Simulation summary

## Ni3Fe (space group Pmmn), -1% biaxial strain in the (001) plane
r2SCAN results
total magnetic moment per atom: 1.26 μ_B/atom
experiment: unstrained Ni3Fe (Cu3Au type, Pm-3m): saturation moment per atom 1.2 μB (0 K, ordered state)

## MnZrO3 (space group R3c)
LDA results
total magnetic moment per atom: 0.00 μ_B/atom

## FeIr4In3 (space group P4/mmm), +2.4% biaxial strain in the (001) plane
PBEsol results
total magnetic moment per atom: 0.54 μ_B/atom

## Co4MoHf5 (space group P4/mmm, tetragonal)
r2SCAN results
total magnetic moment per atom: 0.33 μ_B/atom

## IrRh2Fe3Cu2 (space group Fmmm)
PBEsol results
total magnetic moment per atom: 1.27 μ_B/atom

## CoPd6Fe (space group P4/mmm, tetragonal)
LDA results
total magnetic moment per atom: 0.88 μ_B/atom

## Sr3NiN2O (space group P4/mmm)
vdW-DF-cx results
total magnetic moment per atom: 0.00 μ_B/atom

## Sn2Fe3 (space group R-3m, rhombohedral), under 1.5 GPa pressure
PBEsol results
total magnetic moment per atom: 1.19 μ_B/atom
experiment: Sn2Fe3 (R-3m): net moment 1.26 μB/atom (roughly, at 5 K, by magnetometry, on a single crystal)

## Mn2TaS6 (space group C2/m, monoclinic), ferromagnetic (010) sheets with alternating magnetization
r²SCAN+D3(BJ) results
total magnetic moment per atom: 0.00 μ_B/atom

## CoFeSi (space group Pnma, orthorhombic), under 10 GPa pressure
r2SCAN results
total magnetic moment per atom: 1.04 μ_B/atom

## CuFe4Ta5 (space group P4/mmm, tetragonal)
HSE06 results
total magnetic moment per atom: 0.50 μ_B/atom

## VZrHfS6 (space group Cm, monoclinic), ferromagnetic (001) sheets with alternating magnetization
rVV10 results
total magnetic moment per atom: 0.00 μ_B/atom

## CoIrLaO6 (space group P312, trigonal)
PBEsol results
total magnetic moment per atom: 0.30 μ_B/atom

## GaInFe4N2 (space group P-6m2, hexagonal)
LDA results
total magnetic moment per atom: 0.06 μ_B/atom

## Eu2O2Te (space group P-3m1, trigonal)
PBEsol+SOC results
total magnetic moment per atom: 2.50 μ_B/atom

## VMgBr6 (space group R-3, rhombohedral)
GAM results
total magnetic moment per atom: 0.12 μ_B/atom